First-principles data

YAu$_2$Zn$_4$ (P4$_2$/mnm); DFT (r2SCAN); volume: 18 Å³ per atom
Cs$_8$HfMo$_6$O$_{24}$ (C2/m); DFT (r2SCAN); volume: 21 Å³ per atom
NaRe$_2$O$_2$Cl$_6$ (Immm); r2SCAN+rVV10; volume: 20 Å³ per atom
KEuPO$_4$ (Pnma); DFT (r2SCAN); volume: 14 Å³ per atom [measured: volume = 14.10 Å³/atom (diffraction)]
CaAsS$_3$ (P2$_1$/c); DFT (r2SCAN); volume: 24 Å³ per atom
Rb$_3$SmEr$_2$S$_6$ (C2/m); r2SCAN+rVV10; volume: 27 Å³ per atom
LaPdBeN (P4/nmm); DFT (r2SCAN); volume: 15 Å³ per atom
Ba$_2$Pd$_2$Au$_{15}$ (R$\bar{3}$m); DFT (r2SCAN); volume: 20 Å³ per atom